When monoclinic KTlPu2Br8 (P2/m, no. 10) is calculated with r2SCAN+U, the highest spin moment in any atom-centred sphere is 4.79 μB. When C2H11N9O8 (Cc) is calculated with r2SCAN+rVV10 shifted to the HSE06 gap, the RI (long-wavelength limit) is 1.66, the electronic dielectric constant is 2.77, the real part of the complex refractive index at 589 nm is 1.69, the birefringence in the long-wavelength limit is 0.247, the double refraction for 589 nm light is 0.265 and the V_d is 36. When monoclinic GaCrO3 (C2/c, no. 15) is calculated with r2SCAN+U shifted to the HSE06 gap, the RI (long-wavelength limit) is 1.97, the electronic dielectric constant is 3.90, the real part of the complex refractive index at 589 nm is 2.01, the birefringence in the long-wavelength limit is 0.074, the double refraction for 589 nm light is 0.079 and the V_d is 37. When orthorhombic Sc4CoCu2 (Cmmm, no. 65) is calculated with DFT-r2SCAN, the volume is 18.4 Å3/atom. When orthorhombic YBi3O4Cl4 (Pmm2, no. 25) is calculated with r2SCAN shifted to the HSE06 gap with spin–orbit coupling, the RI (long-wavelength limit) is 2.29, the electronic dielectric constant is 5.23, the real part of the complex refractive index at 589 nm is 2.38, the birefringence in the long-wavelength limit is 0.154, the double refraction for 589 nm light is 0.174 and the V_d is 19. When Ca2ZnP2 (Cmc21) is calculated with r2SCAN shifted to the HSE06 gap, the calculated E_onset − E_g is 0.43 eV, the direct absorption edge (α = 10 μm⁻¹) is 2.83 eV, the direct absorption coefficient at 589 nm is 0.57 per μm and the photovoltaic efficiency limit of a 0.5 μm film from direct optical transitions is 15.5 %. When Si(NH3)2F4·2NH3 (Cmce) is calculated with r2SCAN+rVV10 shifted to the HSE06 gap, the direct absorption edge (α = 1 μm⁻¹) is 6.92 eV, the calculated E_onset − E_g is 0.04 eV, the direct absorption edge (α = 10 μm⁻¹) is 8.91 eV, the direct absorption coefficient at 589 nm is 0.00 per μm and the photovoltaic efficiency limit of a 0.5 μm film from direct optical transitions is 0.0 %. We ran DFT-r2SCAN on tetragonal LaRh2Ge2 (I4/mmm, no. 139) and found that its maximum ρλ over the transport axes is 23.1 ×10⁻¹⁶ Ω m². When rhombohedral Na2TlFeF6 (R3, no. 146) is calculated with r2SCAN+U, the principal EFG component V_zz at the Tl site is 9.99 ×10²¹ V/m², the η_Q(Tl) is 0.00, the principal EFG component V_zz at the Fe site is 0.36 ×10²¹ V/m² and the η_Q(Fe) is 0.00. We ran DFT-r2SCAN on hexagonal ZrIrSn (P-62m, no. 189) and found that its bulk modulus is 172 GPa. When rhombohedral LiTl2V3F12 (R-3m, no. 166) is calculated with r2SCAN+U, the E_VBM − E_VBM(opposite spin) is 3.19 eV and the onset of opposite-spin states above the bottom of the conduction band is 1.33 eV. We ran DFT-r2SCAN on rhombohedral Hf3Fe8Al (R3m, no. 160) and found that its bare plasma frequency ω_pl is 2.75 eV, its rms Fermi velocity ⟨v_F²⟩^(1/2) is 3.29 ×10⁵ m/s, its λ × ρ_0 is 23.8 ×10⁻¹⁶ Ω m², its lowest plasma frequency ω_p is 2.73 eV, its highest plasma frequency ω_p in any direction is 2.77 eV and its figure of merit ρλ along the optimal transport axis is 22.9 ×10⁻¹⁶ Ω m². When Ba2Pd5Sb (I4mm) is calculated with DFT-r2SCAN, the ε_1 at 633 nm is 1.8 and the imaginary part of the dielectric function at 633 nm is 17. When tetragonal CaCoZnP (P4/nmm, no. 129) is calculated with DFT-r2SCAN, the partial DOS of Ca 3d states at E_F per eV and Ca atom is 0.34, the partial DOS of Co 3d states at E_F per eV and Co atom is 0.65, the partial DOS of Zn 3d states at E_F per eV and Zn atom is 0.006 and the partial DOS of P 3p states at E_F per eV and P atom is 0.29. We ran r2SCAN+rVV10 on orthorhombic palladium tetrafluoride (Cmce, no. 64) and found that its imaginary part of the interband dielectric function at 3 eV is 2.4 and its imaginary part of the interband dielectric function at 5 eV is 11. We ran DFT-r2SCAN on tetragonal TaMnNi2 (P4/mmm, no. 123) and found that its CIE 1976 lightness is 81, its CIELAB a* is -3, its CIELAB b* is 0.00 and its CIE 1976 a,b chroma is 3. When tetragonal Sc5ZrAg4 (P4/mmm, no. 123) is calculated with DFT-r2SCAN, the mean Sc Bader volume is 12.7 Å3, the mean Zr Bader volume is 32.3 Å3 and the mean Ag Bader volume is 27.7 Å3. We ran DFT-r2SCAN on monoclinic RuBiSb (P21/c, no. 14) and found that its n(Ru 4d) per atom summed over filled states is 7.5, its occupied Ru 4d band center relative to the valence band maximum is -2.17 eV, its n(Bi 6s) per atom summed over filled states is 1.7, its occupied Bi 6s band center relative to the valence band maximum is -11.03 eV, its n(Bi 6p) per atom summed over filled states is 3.1 and its occupied Bi 6p band center relative to the valence band maximum is -3.02 eV. When cubic Mg3Pt2Al (Fd-3m, no. 227) is calculated with DFT-r2SCAN, the ε_1 at 633 nm is -5.3 and the imaginary part of the dielectric function at 633 nm is 20. We ran DFT-r2SCAN on orthorhombic NaRh2O4 (Pnma, no. 62) and found that its volume is 10.5 Å3/atom. In experiments on it, the volume is 10.51 Å³/atom (diffraction). When triclinic C7H10FN3O3S (P-1, no. 2) is calculated with r2SCAN+rVV10, the n(N 2p) per atom summed over filled states is 4.2, the occupied N 2p band center relative to the valence band maximum is -5.23 eV, the n(S 3p) per atom summed over filled states is 1.5, the occupied S 3p band center relative to the valence band maximum is -6.89 eV, the n(F 2p) per atom summed over filled states is 5.3 and the occupied F 2p band center relative to the valence band maximum is -5.58 eV. We ran DFT-r2SCAN on trigonal BaCo2P2 (P3221, no. 154) and found that its ΔE(VB1–VB2) is 0.00 eV. When rhombohedral CBBF (R32, no. 155) is calculated with DFT-r2SCAN, the elastic shear modulus is 37.3 GPa, the E-modulus is 92.4 GPa, the Poisson coefficient is 0.24, the density is 3.36 g/cc, the bulk modulus is 42.2 GPa and the universal anisotropy index A^U is 3.9. When orthorhombic Y4AuTe3 (Cmmm, no. 65) is calculated with r2SCAN+rVV10, the partial DOS of Y 4d states at E_F per eV and Y atom is 0.94, the partial DOS of Au 5d states at E_F per eV and Au atom is 0.068, the partial DOS of Te 5s states at E_F per eV and Te atom is 0.005 and the partial DOS of Te 5p states at E_F per eV and Te atom is 0.10.